Mg2CdZnSe4 (space group Cm)
functional: PBE
crystal density: 4.207 g/cm^3
average distance from each atom to its closest neighbor: 2.549 Å
lattice parameter along the a axis: 15.61 Å
b-axis length: 4.230 Å
c-axis lattice parameter: 7.325 Å
conventional unit cell angle β: 117.7 °

KLiH2S2 (space group P-4m2), at 8 GPa
functional: PBEsol
lattice parameter along the a axis: 5.052 Å
c-axis lattice parameter: 3.372 Å
crystal density: 2.164 g/cm^3
average distance from each atom to its closest neighbor: 1.788 Å

Sr2OCl2 (space group Cmmm)
functional: PBEsol
remark: doubtful
direction-averaged hole mass mh (harmonic mean): 1.921 m_0

Ta6CAsN4 (space group Pm), uniaxial [100] strain of +3%
functional: MACE-MPA-0 (machine-learned potential)
strain energy Es: 3.583 meV/atom
uniaxial stress (tension positive): 2.905 GPa

Pb6Zn2S3Se5 (space group Pm)
functional: PET-OMAD-S (machine-learned potential)
ΔEf: -0.5 eV/atom

Li2AgSb (space group Cmcm)
functional: PBE
distance from Sb to its farthest first-shell neighbor: 3.135 Å

Au4SnBi (space group R3), at 8 GPa
functional: PBEsol
near-Fermi-level density of states (DOS, window half-width ≈ 0.2 eV): 0.328 states/eV per atom

Ti3S2Se4 (space group P-3m1)
functional: RPBE
near-Fermi-level density of states (DOS, window half-width ≈ 0.2 eV): 0.282 states/eV per atom

rhombohedral neodymium oxyfluoride, -4.5% (0001) biaxial strain, out-of-plane dimension fixed
functional: PBEsol
average distance from each atom to its closest neighbor: 2.303 Å
shortest bond length from O to its first coordination sphere: 2.251 Å
distance from O to its farthest first-shell neighbor: 2.318 Å

InGa3AlPAs4 (space group Cm)
functional: r2SCAN
calculated direct gap Eg,dir: 1.017 eV

CaCd2P2 (space group P-3m1), -0.8% uniaxial strain along [11-20]
functional: PBEsol
remark: without LO-TO splitting
highest phonon wavenumber at q = 0 (without LO–TO splitting): 256 cm^-1

ZrSnSe4 (space group P2/m)
functional: optB88-vdW
B0: 32 GPa

ordered AlTe0.5Se0.5 (space group R3m)
functional: r²SCAN+D3(BJ)
calculated direct gap Eg,dir: 1.853 eV

Mo2ReS5Se, atomically thin sheet, uniaxial strain εxx = +1%, x ∥ shortest lattice vector
functional: PBEsol
calculated band gap Eg: 0.0 eV

C16 Zr2Ni (space group I4/mcm), (100) biaxial strain, ε = +3%
functional: r2SCAN
near-Fermi-level density of states (DOS, window half-width ≈ 0.2 eV): 0.952 states/eV per atom
strain energy Es: 9.062 meV/atom
average of the two in-plane principal stresses (tension taken as positive): 2.654 GPa

GeInSbTe4, sheet, on the lattice of GeBiSbTe4
functional: PBE
remark: doubtful: the gap is so narrow that the bands may be crossed or inverted
calculated band gap Eg: 0.1 eV

Mg2CaHgSe4 (space group R3m)
functional: SevenNet-l3i5 (machine-learned potential)
ΔEf: -1.1 eV/atom

rock-salt NbC (space group Fm-3m)
functional: PBEsol
mean atomic volume: 11 Å³/atom
observed: volume = 11.16 Å³/atom (diffraction)

TaVF (space group Cm), +3% (001) biaxial strain, out-of-plane dimension fixed
functional: LDA
remark: doubtful
strain energy Es: 23.01 meV/atom

ZrNbF6 (space group I4/mmm)
functional: PBEsol
mean atomic volume: 18 Å³/atom

β-GaS (space group P63/mmc), +1.5% biaxial strain in the (0001) plane
functional: r²SCAN+D3(BJ)
mean atomic volume: 22 Å³/atom
observed: unstrained GaS (P63/mmc): volume = 21.57 Å³/atom (diffraction)

LuAlP2 (space group P3m1)
functional: PET-OMAD-S (machine-learned potential)
ΔEf: -0.7 eV/atom

TaMo6 (space group Fmmm), uniaxial [010] strain of +1%
functional: PBE
mean atomic volume: 16 Å³/atom

PbSn4S2Te3 (space group I4mm)
functional: PBEsol
mean atomic volume: 29 Å³/atom

MgZn2Se3 (space group P3m1)
functional: PBEsol
CBM effective mass: 0.11 m_0

InSbSe2Te (space group R3m)
functional: LDA
lowest zone-centre optic mode frequency (negative when imaginary): 51.62 cm^-1

Ga5Al5C6P2 (space group P3m1)
functional: PBEsol
mean atomic volume: 14 Å³/atom

Al3P2As (space group I-4m2)
functional: PBE
crystal density: 2.776 g/cm^3
average distance from each atom to its closest neighbor: 2.406 Å
lattice parameter along the a axis: 3.946 Å
c-axis lattice parameter: 16.73 Å
⟨d⟩ from the Al site to its 4 NNs: 2.416 Å

Fe5Co4Ni (space group Cmmm)
functional: PET-OMat-S (machine-learned potential)
mean atomic volume: 11 Å³/atom

alpha-GeTe (space group R3m)
functional: PBE
mean atomic volume: 29 Å³/atom
observed: GeTe (Fm-3m): volume = 27.16 Å³/atom (diffraction)

Pb2Zn2TeSe3 (space group Fmm2)
functional: LDA
lowest zone-centre optic mode frequency (negative when imaginary): 30.58 cm^-1

GST124 (GeSb2Te4), atomically thin sheet
functional: r²SCAN+rVV10
remark: doubtful: it includes the strain energy of another functional's geometry
ΔEf: -0.1 eV/atom